DFT results

CdZnSeTe (space group P3m1); GGA-PBE; formation enthalpy -0.52 eV per atom
wurtzite GaP, +1% axial strain in the [11-20] direction; MS2 (remark: without LO-TO splitting); top zone-centre optical mode 380 cm^-1 [measured: unstrained GaP (zincblende, F-43m): highest zone-centre phonon = 365 cm⁻¹ (quoted experimental phonon frequency)]
BaSnNb2O6 (space group P4/mmm, tetragonal), ε_biax = -3% in the (001) plane; LAK; calculated energy gap 0.00 eV
Pb2RuHfO6 (space group I4/m, tetragonal); GGA-PBE; total magnetic moment per atom 0.20 μB/atom